Computed values

At the DFT-HSE06 level, the S_As defect (site 4 of 4) in gallium aluminum arsenide (Ga6AlAs7) (I-4m2) (1/14 substitution) shows a calculated widest band gap in the vicinity of the Fermi level of 1.107 eV and a calculated occupied-unoccupied gap of 0.000 eV.

At the DSH level, the Bi_Se defect in MgTl2SiSe4 (I-42m) (1/16 substitution) (remark: doubtful) shows a calculated widest band gap in the vicinity of the Fermi level of 0.705 eV and a calculated occupied-unoccupied gap of 0.705 eV.

At the DD-RSH-CAM level, Sn3Si3N8 (P-6) shows a calculated widest band gap in the vicinity of the Fermi level of 3.320 eV and a calculated occupied-unoccupied gap of 3.320 eV.

According to DFT-HSE06, the Sn_Ge defect (site 1 of 2) in BeCdGe2P4 (I-4) (1/10 substitution) has a calculated widest band gap in the vicinity of the Fermi level of 1.742 eV and a calculated occupied-unoccupied gap of 1.742 eV.

At the DFT (LDA) level, the Se_S defect in KN2O2SF5 (P21/m) (1/4 substitution) shows a calculated widest band gap in the vicinity of the Fermi level of 1.666 eV and a calculated occupied-unoccupied gap of 1.666 eV.

According to CAM-B3LYP, As substituting for Se (site 2 of 3) in Cs2P2MnSe6 (P21/c) (8.33% As) has a calculated widest band gap in the vicinity of the Fermi level of 3.865 eV, a calculated occupied-unoccupied gap of 3.865 eV, a net magnetic moment of the simulation cell (spin only) of 9 μB and a largest local magnetic moment (spin contribution) of 4.506 μB. In the lab, undoped Cs2P2MnSe6 (P21/c) shows a band gap of 2.19 eV (powder, 295 K, diffuse reflectance).

According to optB88-vdW, 2H-MoS2 (P63/mmc) has a calculated widest band gap in the vicinity of the Fermi level of 0.919 eV and a calculated occupied-unoccupied gap of 0.919 eV.

According to HSE06+D3(BJ), the As_S defect (next to 1 Hf and 2 Sn) in HfSn3S2Se6 (Pm) (1/4 substitution) has a calculated widest band gap in the vicinity of the Fermi level of 0.293 eV and a calculated occupied-unoccupied gap of 0.000 eV.

According to DFT-HSE06, TlSnCl3 (R3c) has a calculated widest band gap in the vicinity of the Fermi level of 4.050 eV and a calculated occupied-unoccupied gap of 4.050 eV.

According to DFT-PBEsol, c-Zr3N4 has a calculated widest band gap in the vicinity of the Fermi level of 0.753 eV and a calculated occupied-unoccupied gap of 0.753 eV. Experimentally, it has a band gap of 1.6 eV (cubic Th3P4 type, direct; spectroscopy combined with theory, soft X-ray spectroscopy).

At the r2SCAN+D3(BJ)-ATM level, the Ge_As defect in half-Heusler TiIrAs (1/16 substitution) shows a calculated widest band gap in the vicinity of the Fermi level of 1.149 eV and a calculated occupied-unoccupied gap of 0.000 eV.

According to MVS, the Sb_Ge defect in GeSi7 (P-4m2) (1/4 substitution) has a calculated widest band gap in the vicinity of the Fermi level of 0.773 eV and a calculated occupied-unoccupied gap of 0.000 eV.

According to DFT-HSE06, the neutral v_Fr defect in francium silver indium chloride (Fr2AgInCl6) (Fm-3m) (40-atom supercell) has a calculated widest band gap in the vicinity of the Fermi level of 2.254 eV, a calculated occupied-unoccupied gap of 0.000 eV and a largest local magnetic moment (spin contribution) of 0.087 μB.

At the DFT-HSE06 level, a neutral Al vacancy in LaAlTa2O8 (Cm) (48-atom cell) (remark: doubtful) shows a calculated widest band gap in the vicinity of the Fermi level of 2.542 eV.

According to RS-DDH, the Cd_In defect (site 1 of 2) in InVO4-I (1/4 substitution) (remark: doubtful) has a calculated widest band gap in the vicinity of the Fermi level of 3.005 eV.

According to DFT-PBEsol, sodium strontium tin iodide (Na2SrSnI6) (R3) has a calculated widest band gap in the vicinity of the Fermi level of 2.929 eV and a calculated occupied-unoccupied gap of 2.929 eV.

According to optPBE-vdW, the Ga_As defect (site 3 of 4) in AsS2 (P21) (1/8 substitution) has a calculated widest band gap in the vicinity of the Fermi level of 1.368 eV and a calculated occupied-unoccupied gap of 1.368 eV.

At the DFT-HSE06 level, the neutral Rb_i defect in rubidium calcium chloride (RbCaCl3) (R3c) (30-atom supercell) shows a calculated widest band gap in the vicinity of the Fermi level of 6.420 eV and a calculated occupied-unoccupied gap of 0.000 eV.

At the DFT-HSE06 level, In5Al2NP6 (Cm) shows a calculated widest band gap in the vicinity of the Fermi level of 1.058 eV and a calculated occupied-unoccupied gap of 1.058 eV.

According to DFT (LDA), MgCN2 (R-3m) has a calculated widest band gap in the vicinity of the Fermi level of 3.652 eV and a calculated occupied-unoccupied gap of 3.652 eV.

At the DFT-HSE06 level, strontium copper bismuth selenide (SrCuBiSe3) (P-1) shows a calculated widest band gap in the vicinity of the Fermi level of 1.496 eV and a calculated occupied-unoccupied gap of 1.496 eV.

According to vdW-DF-C09, the Al_Sn defect in PbSnSSe (R-3m) (1/8 substitution) has a calculated widest band gap in the vicinity of the Fermi level of 0.214 eV and a calculated occupied-unoccupied gap of 0.000 eV.

At the HISS level, Ba4AsSe2Cl (P2/m) shows a calculated widest band gap in the vicinity of the Fermi level of 1.300 eV and a calculated occupied-unoccupied gap of 1.300 eV.

According to DFT-HSE06, magnesium zinc selenide (MgZnSe2) (Cm) has a calculated widest band gap in the vicinity of the Fermi level of 2.905 eV and a calculated occupied-unoccupied gap of 2.905 eV.